zinc blende gallium bismuthide by DFT-PBE → Poisson's ratio (Hill) 0.270, longitudinal wave velocity of the polycrystalline aggregate 3.021 km s⁻¹, aggregate shear-wave velocity VS 1.695 km s⁻¹, elastic Debye temperature θD 174.4 K
cubic perovskite cesium tin chloride by PBE+SOC → Poisson's ratio (Hill) 0.312, longitudinal wave velocity of the polycrystalline aggregate 3.286 km s⁻¹, aggregate shear-wave velocity VS 1.718 km s⁻¹, elastic Debye temperature θD 173.4 K
Hf3Ge (Pm-3n) by DFT-PBE → Poisson's ratio (Hill) 0.327, longitudinal wave velocity of the polycrystalline aggregate 3.704 km s⁻¹, aggregate shear-wave velocity VS 1.879 km s⁻¹, elastic Debye temperature θD 230.3 K
LiAg₃Cl₄ (P4̄3m, no. 215) by GFN1-xTB (tight binding) → Poisson's ratio (Hill) 0.435, longitudinal wave velocity of the polycrystalline aggregate 3.340 km s⁻¹, aggregate shear-wave velocity VS 1.134 km s⁻¹, elastic Debye temperature θD 132.0 K
cubic barium titanate (Pm3̄m, no. 221) by DFT (LDA) → Poisson's ratio (Hill) 0.236, longitudinal wave velocity of the polycrystalline aggregate 7.547 km s⁻¹, aggregate shear-wave velocity VS 4.435 km s⁻¹, elastic Debye temperature θD 635.2 K; vs experiment: BaTiO3 (P4mm): Poisson's ratio 0.3 (ceramic, poled, 5.55 g/cm3), longitudinal speed of sound 5470 m/s (298 K, poled ceramic, along poling axis, constant D (piezoelectrically stiffened)), transverse speed of sound 3.03 km/s (293 K, sample density 5.5 g/cm3)
cubic boron arsenide by DFT-r2SCAN → Poisson's ratio (Hill) 0.136, estimated Vickers hardness (empirical correlation) 20.75 GPa, longitudinal wave velocity of the polycrystalline aggregate 7.927 km s⁻¹, aggregate shear-wave velocity VS 5.144 km s⁻¹, elastic Debye temperature θD 702.0 K; vs experiment: Poisson's ratio 0.22 (cubic), Knoop hardness 19 GPa, Debye temperature 800 K (zincblende)
elpasolite cesium sodium yttrium fluoride (Fm3̄m, no. 225) by DFT-PBE → Poisson's ratio (Hill) 0.274, longitudinal wave velocity of the polycrystalline aggregate 3.556 km s⁻¹, aggregate shear-wave velocity VS 1.984 km s⁻¹, elastic Debye temperature θD 244.8 K
ordered Hf₀.₇₅Zr₀.₂₅N (Pm3̄m, no. 221) by DFT-PBEsol → Poisson's ratio (Hill) 0.252, longitudinal wave velocity of the polycrystalline aggregate 6.449 km s⁻¹, aggregate shear-wave velocity VS 3.712 km s⁻¹, elastic Debye temperature θD 544.8 K
Ni₄TiSiO₈ (F4̄3m, no. 216) by DFT-PBEsol → Poisson's ratio (Hill) 0.352, longitudinal wave velocity of the polycrystalline aggregate 7.456 km s⁻¹, aggregate shear-wave velocity VS 3.563 km s⁻¹, elastic Debye temperature θD 560.2 K, harmonic mean of the directional hole effective masses 1.644 m_e
diamond cubic silicon by optB86b-vdW → Poisson's ratio (Hill) 0.223, estimated Vickers hardness (empirical correlation) 9.361 GPa, longitudinal wave velocity of the polycrystalline aggregate 8.695 km s⁻¹, aggregate shear-wave velocity VS 5.194 km s⁻¹, elastic Debye temperature θD 627.4 K; vs experiment: Poisson's ratio 0.27 (single crystal, in (100) plane), Knoop hardness 1150 kgf/mm² (diamond, 300 K), longitudinal speed of sound 8430 m/s, or 8.43 km/s, transverse speed of sound 5.84 km/s (approximate, anisotropic), Debye temperature 647 K (calorimetric, low-temperature limit, T to 0 K)
Li₃NbS₄ (P4̄3m, no. 215) by BLYP → Poisson's ratio (Hill) 0.244, longitudinal wave velocity of the polycrystalline aggregate 3.335 km s⁻¹, aggregate shear-wave velocity VS 1.940 km s⁻¹, elastic Debye temperature θD 204.7 K
Hf4C3N (Pm-3m) by DFT-r2SCAN → Poisson's ratio (Hill) 0.186, longitudinal wave velocity of the polycrystalline aggregate 6.472 km s⁻¹, aggregate shear-wave velocity VS 4.018 km s⁻¹, elastic Debye temperature θD 573.0 K
cubic niobium nitride by DFT-PBEsol → Poisson's ratio (Hill) 0.321, longitudinal wave velocity of the polycrystalline aggregate 7.828 km s⁻¹, aggregate shear-wave velocity VS 4.023 km s⁻¹, elastic Debye temperature θD 612.7 K; vs experiment: Poisson's ratio 0.26 (sound velocity), Debye temperature 363 K (calorimetric, heat capacity); NbN (hexagonal epsilon-NbN, P63/mmc): longitudinal speed of sound 8.77 km/s (ceramic, 300 K, ultrasonic interferometry), transverse speed of sound 4.91 km/s (ceramic, 300 K, ultrasonic interferometry)
Ga₃YN₄ (P4̄3m, no. 215) by DFT-PBEsol → Poisson's ratio (Hill) 0.342, longitudinal wave velocity of the polycrystalline aggregate 6.380 km s⁻¹, aggregate shear-wave velocity VS 3.126 km s⁻¹, elastic Debye temperature θD 446.2 K
Pt₇Li (Fm3̄m, no. 225), on the lattice of Pt7Cu by DFT-PBEsol → Poisson's ratio (Hill) 0.332, longitudinal wave velocity of the polycrystalline aggregate 4.378 km s⁻¹, aggregate shear-wave velocity VS 2.195 km s⁻¹, elastic Debye temperature θD 299.7 K
boron phosphide (F4̄3m, no. 216), on the lattice of BAs by rev-vdW-DF2 → Poisson's ratio (Hill) -0.019, longitudinal wave velocity of the polycrystalline aggregate 9.626 km s⁻¹, aggregate shear-wave velocity VS 6.871 km s⁻¹, elastic Debye temperature θD 920.9 K; vs experiment: unstrained BP (F-43m): Poisson's ratio 0.19; unstrained BP (adamantine, F-43m): Debye temperature 975 K (single crystal)
zinc oxide (F4̄3m, no. 216) by DFT (LDA) → Poisson's ratio (Hill) 0.379, longitudinal wave velocity of the polycrystalline aggregate 6.036 km s⁻¹, aggregate shear-wave velocity VS 2.669 km s⁻¹, elastic Debye temperature θD 400.6 K; vs experiment: ZnO (P63mc): Poisson's ratio 0.36 (polycrystal, 298 K), longitudinal speed of sound 6.37 km/s (303 K), Debye temperature 414 K (calorimetric, T→0 limit from published cryogenic heat capacities); ZnO (wurtzite, P63mc): transverse speed of sound 2945 m/s
zinc aluminate spinel by DFT-PBE → Poisson's ratio (Hill) 0.276, longitudinal wave velocity of the polycrystalline aggregate 8.490 km s⁻¹, aggregate shear-wave velocity VS 4.723 km s⁻¹, elastic Debye temperature θD 732.7 K
cubic perovskite cesium lead chloride by DFT-r2SCAN → Poisson's ratio (Hill) 0.316, longitudinal wave velocity of the polycrystalline aggregate 3.101 km s⁻¹, aggregate shear-wave velocity VS 1.609 km s⁻¹, elastic Debye temperature θD 161.5 K; vs experiment: Poisson's ratio 0.373 (cubic perovskite, 323 K, Hill average of single-crystal constants, pulse ultrasonic elastic constants), longitudinal speed of sound 2.594 km/s (cubic perovskite, single crystal, 323 K, isotropic Hill average from single-crystal elastic constants, ultrasonic pulse), transverse speed of sound 1.166 km/s (cubic perovskite, 323 K, isotropic Hill average from single-crystal constants, pulse ultrasonic elastic constants), Debye temperature 119 K (cubic perovskite, 323 K, from elastic constants, from Hill average velocities, pulse ultrasonic elastic constants)
pyrite-type ruthenium dioxide by DFT (LDA) → Poisson's ratio (Hill) 0.285, longitudinal wave velocity of the polycrystalline aggregate 8.444 km s⁻¹, aggregate shear-wave velocity VS 4.628 km s⁻¹, elastic Debye temperature θD 734.0 K; vs experiment: RuO2 (P42/mnm): Debye temperature 569 K (single crystal, calorimetric, T^3 term of specific heat)
spinel ZnGa2O4 (Fd-3m) by DFT-r2SCAN → Poisson's ratio (Hill) 0.307, longitudinal wave velocity of the polycrystalline aggregate 7.130 km s⁻¹, aggregate shear-wave velocity VS 3.761 km s⁻¹, elastic Debye temperature θD 575.1 K
cubic perovskite cesium calcium fluoride (Pm3̄m, no. 221) by DFT-r2SCAN → Poisson's ratio (Hill) 0.267, longitudinal wave velocity of the polycrystalline aggregate 4.852 km s⁻¹, aggregate shear-wave velocity VS 2.738 km s⁻¹, elastic Debye temperature θD 342.6 K
FeSi-type RuSi (P213) by AM05 → Poisson's ratio (Hill) 0.288, longitudinal wave velocity of the polycrystalline aggregate 6.902 km s⁻¹, aggregate shear-wave velocity VS 3.769 km s⁻¹, elastic Debye temperature θD 534.4 K
germanane (germanium monohydride) (P3̄m1, no. 164), on the lattice of SiH by r²SCAN+rVV10 (remark: doubtful: two programs disagree under rev-vdW-DF2) → Poisson's ratio (Hill) 0.227
Zn₆SnO₈ (Fm3̄m, no. 225) by PBE+U → Poisson's ratio (Hill) 0.309, longitudinal wave velocity of the polycrystalline aggregate 5.821 km s⁻¹, aggregate shear-wave velocity VS 3.062 km s⁻¹, elastic Debye temperature θD 456.6 K
galena (lead sulfide) (Fm3̄m, no. 225) by r²SCAN+rVV10 → Poisson's ratio (Hill) 0.271, longitudinal wave velocity of the polycrystalline aggregate 3.781 km s⁻¹, aggregate shear-wave velocity VS 2.119 km s⁻¹, elastic Debye temperature θD 236.8 K; vs experiment: Poisson's ratio 0.27 (polycrystal, PECS sintered), longitudinal speed of sound 3460 m/s (NaCl type), transverse speed of sound 1910 m/s (NaCl type), Debye temperature 229 K (from elastic constants)
AuCs (Pm-3m) by DFT-PBEsol → Poisson's ratio (Hill) 0.269, longitudinal wave velocity of the polycrystalline aggregate 1.852 km s⁻¹, aggregate shear-wave velocity VS 1.042 km s⁻¹, elastic Debye temperature θD 104.3 K; vs experiment: Debye temperature 72 K (CsCl type, from Moessbauer data, at 1 bar, Au-197 Moessbauer)
zinc blende cadmium selenide by DFT-PBEsol → Poisson's ratio (Hill) 0.366, longitudinal wave velocity of the polycrystalline aggregate 3.591 km s⁻¹, aggregate shear-wave velocity VS 1.652 km s⁻¹, elastic Debye temperature θD 182.0 K; vs experiment: CdSe (P63mc): Poisson's ratio 0.37, longitudinal speed of sound 3.86 km/s (300 K), transverse speed of sound 1.54 km/s (300 K), Debye temperature 181 K
Ga₃BAs₄ (P4̄3m, no. 215) by DFT-PBE → Poisson's ratio (Hill) 0.232, estimated Vickers hardness (empirical correlation) 7.351 GPa, longitudinal wave velocity of the polycrystalline aggregate 5.228 km s⁻¹, aggregate shear-wave velocity VS 3.090 km s⁻¹, elastic Debye temperature θD 368.5 K
strontium stannate (Pm3̄m, no. 221), on the lattice of SrTiO3 by WC → Poisson's ratio (Hill) 0.298, longitudinal wave velocity of the polycrystalline aggregate 7.903 km s⁻¹, aggregate shear-wave velocity VS 4.237 km s⁻¹, elastic Debye temperature θD 618.2 K
ordered Ta₀.₈₇₅Nb₀.₁₂₅ (Im3̄m, no. 229) by DFT-PBE → Poisson's ratio (Hill) 0.361, longitudinal wave velocity of the polycrystalline aggregate 4.184 km s⁻¹, aggregate shear-wave velocity VS 1.951 km s⁻¹, elastic Debye temperature θD 248.3 K
cubic mercuric fluoride, on the lattice of CdF2 by DFT-PBE → Poisson's ratio (Hill) 0.429, longitudinal wave velocity of the polycrystalline aggregate 4.046 km s⁻¹, aggregate shear-wave velocity VS 1.424 km s⁻¹, elastic Debye temperature θD 201.0 K